Calculated properties

We ran r2SCAN meta-GGA on a sheet of ordered W0.5Mo0.5Te2 (#12) (1 layer) and found that its theoretical electronic band gap is 1.20 eV.
We ran PBE0@PBE on a cubic BN(110) slab (7.6 Å film) and found that its electron affinity χ is 3.25 eV. When BN (cubic, F-43m) is measured, the electron affinity is -0.3 eV.
We ran DFT (PBEsol) on NaCl-type AgI and found that its cell length a is 5.985 Å, its mass per unit volume is 7.275 g/cc, its mean nearest-neighbour (NN) spacing is 2.992 Å and its separation of the closest pair of atoms is 2.992 Å. In experiments on AgI (phase not stated), the density is 5.69 g/cm³ (298 K).
We ran DFT (PBEsol) on a ZrTiNbN3(010) slab (#44) (8.8 Å film) and found that its work function Φ is 2.70 eV.
We ran r2SCAN meta-GGA on PtNiGeSi (#31) (remark: doubtful: it includes the strain energy of another functional's geometry) and found that its formation energy from the elements is -0.47 eV per atom.
We ran DFT (PBE) on CrMnB8 (#12) and found that its separation of the closest pair of atoms is 1.724 Å.
When a cinnabar-type HgSe(10-10) slab (6.1 Å film) is calculated with DFT (PBEsol), the valence band maximum below the vacuum level is 5.31 eV. Experimentally, HgSe (F-43m) has an ionisation energy of 5.8 eV (photoelectric threshold).
When CoNiSi4 (#123) is calculated with revPBE, the average DOS within approximately ±0.2 eV of the Fermi level is 0.186 states/eV per atom.
We ran RPBE on a (100)-oriented surface of matlockite (PbFCl) (#129) (6.1 Å film) and found that its valence band maximum below the vacuum level is 6.35 eV.
When Fe2CoNi (#123) is calculated with DFT (PBE), the average DOS within approximately ±0.2 eV of the Fermi level is 1.125 states/eV per atom, the mean magnitude of the group velocity on the Fermi surface is 2.462 10⁵ m/s, the spin polarization P close to the Fermi level is -74.83 % and the largest local spin magnetic moment μ_spin is 2.649 Bohr magnetons.
We ran DFT (PBE) on hcp Al (P63/mmc) (under -2.4% of biaxial strain in the (0001) plane) and found that its average DOS within approximately ±0.4 eV of the Fermi level is 0.411 states/eV per atom.
We ran DFT (PBE) on cementite-type Pd3P and found that its average DOS within approximately ±0.4 eV of the Fermi level is 0.384 states/eV per atom.
We ran MACE-MPA-0 (machine-learned potential) on an YZrPt2(010) slab (#38) (5.3 Å film) and found that its E_surf is 1.36 J/m².
When Pt3Au (#221) is calculated with DFT (PBEsol) (remark: doubtful: it includes the strain energy of another functional's geometry), the formation energy from the elements is 0.07 eV per atom.
We ran DFT-LDA on a neutral Bi vacancy in Bi2Pd (I4/mmm) (27-atom cell) and found that its average DOS within approximately ±0.4 eV of the Fermi level is 0.369 states/eV per atom.
When a sheet of CdZnCl2Br2 (#8) (2 layers) is calculated with PBE+D3(BJ), the hole effective mass (harmonic mean over directions) is 0.864 m0.
We ran DFT (PBE) on Zn substituting for Si in CoNi3Si8 (Pm-3m) (1 in 16) and found that its cell length a is 5.413 Å, its avg. dopant–NN distance (4 neighbors) is 2.416 Å and its change in cell volume per atom is 0.397 %.
When LiOsO3 (#167) is calculated with DFT (PBEsol), the cell length a is 5.091 Å, the cell parameter along the c axis is 13.00 Å, the mass per unit volume is 8.368 g/cc, the mean nearest-neighbour (NN) spacing is 1.909 Å and the separation of the closest pair of atoms is 1.903 Å. When it is measured, a = 5.064, c = 13.211 Å (300 K, neutron powder diffraction).
We ran r2SCAN meta-GGA on ordered Si0.5Ge0.5O2 (#20) and found that its volume per atom is 14.3 Å^3/atom.
When a (0001) film of Tc (about 9 Å thick, with Fe for the outermost Tc) is calculated with DFT-LDA, the net magnetic moment μ is 1.42 μB per atom.
When Pb4Te3S (Pm-3m) is calculated with r2SCAN meta-GGA, the volume per atom is 33.1 Å^3/atom.
When NaBiO2 (P21/m) is calculated with r2SCAN meta-GGA, the volume per atom is 18.1 Å^3/atom. In experiments on NaBiO2 (C2/c), the volume is 15.60 Å³/atom (diffraction).
We ran PET-OMat-S (machine-learned potential) on a Ga substitutional on Si (Ga(Si)) (site 2 of 2) in ordered Ge0.25Si0.75O2 (#65) (1 in 6) and found that its ΔE_sub is 4.40 eV.
When a Fe3Sn(0001) slab (#194) (6.4 Å film) is calculated with r2SCAN meta-GGA, the work function Φ is 4.56 eV.